First-principles data

We ran DFT-HSE06 on Ba2AgCuSb2 (space group P-6m2, hexagonal) and found that its calculated Eg is 0.46 eV. We ran DFT-r2SCAN on RuCuAl (space group P4/nmm, tetragonal) and found that its a is 2.945 Å, its unit-cell parameter c is 8.851 Å, its theoretical density is 8.287 g/cc and its average nearest-neighbor distance ⟨dNN⟩ is 2.518 Å. We ran BEEF-vdW on MoCo (space group P4/mmm, tetragonal) (+2% biaxial strain in the (001) plane) and found that its average DOS within approximately ±0.2 eV of the Fermi level is 0.831 states/eV per atom, its average vF is 4.229 10⁵ m/s, its strain energy is 13.11 meV atom⁻¹ and its avg. in-plane stress (+ = tension) is 7.932 GPa. We ran PET-OMat-S (machine-learned potential) on Ba2IrO4 (space group I4/mmm) (+1.2% shear strain between [100] and [001]) (remark: without LO-TO splitting) and found that its ω_max(Γ) is 526 cm-1. When NbBSe (space group R-3m, rhombohedral) is calculated with r2SCAN+D3(BJ) (remark: without LO-TO splitting), the ω_max(Γ) is 667 cm-1. We ran DFT-PBEsol on Zr2AuGa (space group I4/mmm) and found that its lowest Γ-point phonon frequency excluding acoustic modes (imaginary reported as negative) is 90.28 cm-1, its e-ph resistivity at 300 K (I ∥ ab) is 23.05 micro-ohm cm, its ρc (phonon-limited, 300 K) is 47.37 micro-ohm cm, its λe-ph is 0.650 and its electron mean free path (EMFP) at 300 K is 3.371 nm. When BiNbO4 (space group Cmc2_1, orthorhombic) (+2% biaxial strain in the (001) plane) is calculated with DFT-r2SCAN, the cell volume per atom is 14.3 Å3/atom. Experimentally, unstrained BiNbO4 (P-1) has a volume of 13.55 Å³/atom (diffraction). We ran rVV10 on LuAlCl6 (space group C2, monoclinic) and found that its calculated minimum direct band gap is 4.382 eV. We ran DFT-r2SCAN on LaMoN3 (space group Pmc21) and found that its lowest Γ-point phonon frequency excluding acoustic modes (imaginary reported as negative) is 56.25 cm-1. When WAl5 (space group R-3c, rhombohedral) is calculated with r2SCAN+SOC (remark: doubtful: it includes the strain energy of another functional's geometry), the formation enthalpy is -0.16 eV per atom. When TiTaCN (space group R-3m, rhombohedral) is calculated with r2SCAN+SOC, the cell volume per atom is 10.4 Å3/atom. We ran DFT-r2SCAN on Ga2Si2O7 (space group C2/m, monoclinic) and found that its average distance between Ga and its 6 nearest neighbours is 2.020 Å.